{"compound": "monoclinic HfO2", "space_group": "P2_1/c, no. 14", "method": "SevenNet-l3i5+D3(BJ) (machine-learned potential)", "average volume per atom [Å³ per atom]": 11.5, "observed": "volume = 11.53 Å³/atom (diffraction)"}
{"compound": "trigonal CoRhNi", "space_group": "P3m1, no. 156", "method": "GGA-PBEsol", "remark": "doubtful", "average volume per atom [Å³ per atom]": 11.7}
{"compound": "hexagonal VCu2MgO4", "space_group": "P-6m2, no. 187", "system": "-0.5% biaxial strain in the (0001) plane", "method": "GGA-PBE", "average volume per atom [Å³ per atom]": 11.6}
{"compound": "monoclinic Ga2InScN4", "space_group": "Pm, no. 6", "method": "GGA-PBE", "average volume per atom [Å³ per atom]": 13.4}
{"compound": "orthorhombic Ru3Mn", "space_group": "Pmmm, no. 47", "method": "GGA-PBE", "average volume per atom [Å³ per atom]": 13.3}
{"compound": "hexagonal AlTi2Hf2N3", "space_group": "P6_3/mmc, no. 194", "method": "GGA-PBE", "average volume per atom [Å³ per atom]": 12.6}
{"compound": "hexagonal AlTl3", "space_group": "P-6m2, no. 187", "system": "at 0.5 GPa", "method": "GGA-PBE", "average volume per atom [Å³ per atom]": 27.6}
{"compound": "ZrTi2N3", "space_group": "Immm", "system": "+1% biaxial strain in the (001) plane", "method": "PET-OMAD-S (machine-learned potential)", "average volume per atom [Å³ per atom]": 10.3}